Task: estimate the r2SCAN meta-GGA result for the (001) face of Y-Co-In compound YCo$_{2}$In (space group Pmma) (film 7.1 angstroms in thickness).
Answer: magnetic moment 0.78 μ_B/atom

Task: estimate the vdW-DF result for the (001) surface of HfVO4 (space group P21/c) (4.9 Å film).
Answer: magnetic moment 0.17 μ_B/atom

Q: What does PBEsol+U give for the Nd-Cu-Cd compound Nd$_{2}$Cu$_{2}$Cd (space group Cmmm)?
A: The magnetic moment is 1.37 μ_B/atom.

Q: What does GGA-PBEsol give for the (101) face of Sc-Ta-Fe compound ScTa$_{4}$Fe$_{5}$ (space group P4/mmm) (film 8.9 angstroms in thickness)?
A: The magnetic moment is 0.35 μ_B/atom.

Q: What does r2SCAN meta-GGA give for Pd2Rh2Ni (space group Cm)?
A: The magnetic moment is 0.81 μ_B/atom.

Q: What does HISS give for the (111) face of K$_{2}$VBr$_{6}$ (potassium vanadium bromide) (space group Fm$\bar{3}$m) (film 17.6 angstroms in thickness)?
A: The magnetic moment is 0.11 μ_B/atom.

Q: What does GGA-PBEsol give for the Mo-Au compound MoAu$_{5}$ (space group Amm2)?
A: The magnetic moment is 0.14 μ_B/atom.

Q: What does HSE06 hybrid DFT give for the (11$\bar{2}$0) face of Co-Pd-Ni compound CoPdNi$_{2}$ (space group P3m1) (film 5.1 angstroms in thickness) (remark: doubtful: the run may have ended in a false, metastable or unconverged electronic or spin state)?
A: The magnetic moment is 1.04 μ_B/atom.

Task: estimate the HSE06 hybrid DFT result for a (110) film of Cs$_{2}$NaTiBr$_{6}$ (cesium sodium titanium bromide) (~8 Å thick, outermost Br replaced by I).
Answer: magnetic moment 0.10 μ_B/atom

Task: estimate the r2SCAN meta-GGA result for the (10$\bar{1}$1) face of Co-Al compound Co$_{2}$Al$_{3}$ (space group R$\bar{3}$m) (film 4.7 angstroms in thickness).
Answer: magnetic moment 0.54 μ_B/atom

Task: estimate the GGA-PBEsol result for the (0001) surface of MnCo3 (space group R-3m) (3.9 Å film) (remark: doubtful: the cells may be in different spin or electronic states, so their differences needn't come from the stated change).
Answer: magnetic moment 2.14 μ_B/atom

Task: estimate the HSE06 hybrid DFT result for the (001) surface of KSmF4 (space group Pnma) (7.7 Å film).
Answer: magnetic moment 0.83 μ_B/atom

Task: estimate the GGA-PBEsol result for the Fe-Cu-Al-Ga compound Fe$_{4}$Cu$_{2}$AlGa$_{5}$ (space group I4/mmm).
Answer: magnetic moment 0.14 μ_B/atom

Task: estimate the BEEF-vdW result for the Cr-Ru-Ir-Ga compound CrRuIrGa (space group F$\bar{4}$3m) (remark: not the ground state).
Answer: magnetic moment 0.51 μ_B/atom

Q: What does vdW-DF2 give for FeCoGe4 (space group #65)?
A: The magnetic moment is 0.06 μ_B/atom.

Q: What does optB86b-vdW give for a (101) film of W-Mo compound W$_{2}$Mo (around 12 Å thick, {310} surface in the parent cubic setting, substitutional Cr on the outermost W sites)?
A: The magnetic moment is 0.26 μ_B/atom.

Q: What does GGA-PBEsol give for the (010) surface of CoNiB (space group Fdd2) (4.6 Å film)?
A: The magnetic moment is 0.23 μ_B/atom.

Q: What does HSE06 hybrid DFT give for a (11$\bar{2}$0)-oriented TlMnSbI$_{6}$ surface (space group P312) (film 7.5 angstroms in thickness)?
A: The magnetic moment is 0.56 μ_B/atom.

Q: What does HSE06 hybrid DFT give for the Mn-Pt-Cu-Ag compound Mn$_{4}$Pt$_{2}$CuAg (space group C222) (remark: not the ground state)?
A: The magnetic moment is 2.28 μ_B/atom.

Q: What does OFR2 give for Heusler SnPd2Er?
A: The magnetic moment is 0.70 μ_B/atom.

Q: What does GGA-PBEsol give for a (110) film of V-Ir-Cu-Ga compound VIrCuGa (~10 Å thick, outermost Cu replaced by Mn) (remark: doubtful)?
A: The magnetic moment is 0.11 μ_B/atom.

Q: What does r2SCAN+rVV10 give for the (11$\bar{2}$0) face of Ti-Co-Al compound TiCoAl$_{2}$ (space group R$\bar{3}$m) (film 6.9 angstroms in thickness)?
A: The magnetic moment is 0.58 μ_B/atom.

As measured, CoPt (P4/mmm) has a net moment of 1.2 μB/atom.
Task: estimate the r2SCAN meta-GGA result for L10 CoPt.
Answer: magnetic moment 1.21 μ_B/atom

Q: What does HSE06 hybrid DFT give for the (100) surface of Fe3Pt4Ni2 (space group C2/m) (11.8 Å film)?
A: The magnetic moment is 1.50 μ_B/atom.